Within PET-OMat-S (machine-learned potential), rhombohedral Pb$_{2}$CdSn$_{2}$S$_{5}$ (space group R$\bar{3}$m) (-0.5% biaxial strain in the (0001) plane) is found to have a volume of 24.8 Å³ per atom. Within rev-vdW-DF2, rhombohedral WCl$_{6}$ (space group R$\bar{3}$) is found to have a volume of 25.0 Å³ per atom. Experiment gives it a volume of 25.50 Å³/atom (diffraction). Within PET-OMat-S (machine-learned potential), trigonal Ru$_{5}$Ir$_{2}$Si$_{2}$Ge$_{2}$ (space group P3m1) is found to have a volume of 14.9 Å³ per atom. IrRhGe4 (space group P4/mmm) was studied in MS-B86bl, where its volume equals 17.1 Å³ per atom. Within PBEsol, trigonal AgNi$_{3}$Cu$_{2}$ (space group P$\bar{3}$m1) is found to have a volume of 11.7 Å³ per atom. orthorhombic TaRh$_{2}$ (space group Cmmm) (-0.75% biaxial strain in the (100) plane) was studied in PET-MAD-S 1.6 (machine-learned potential), where its volume equals 14.8 Å³ per atom. orthorhombic IF$_{5}$ (space group Cmc2$_{1}$) was studied in HSE06+D3 (remark: doubtful: two programs disagree under rev-vdW-DF2), where its volume equals 17.0 Å³ per atom. Experiment gives IF5 (C2/c) a volume of 15.91 Å³/atom (diffraction). Within HSE06, trigonal InAlAs$_{2}$ (space group P3m1) (-2% biaxial strain in the (11-20) plane) is found to have a volume of 24.9 Å³ per atom. Al2SnGeSb2Te8 (space group Pm) was studied in rev-vdW-DF2, where its volume equals 29.7 Å³ per atom. Within HISS, La8As2Sb2SeS3 (space group C2/m) is found to have a volume of 29.0 Å³ per atom. tetragonal Cs$_{2}$KSnOF$_{5}$ (space group I4mm) (-1.6% uniaxial strain along [110]) was studied in PBEsol, where its volume equals 19.3 Å³ per atom. orthorhombic C$_{5}$H$_{5}$Br$_{2}$N (space group Pca2$_{1}$) (at 3 GPa) was studied in r2SCAN+D3(BJ), where its volume equals 11.3 Å³ per atom. In experiments on C5H5Br2N (Pca21) at ambient pressure, the volume is 13.59 Å³/atom (293 K, diffraction).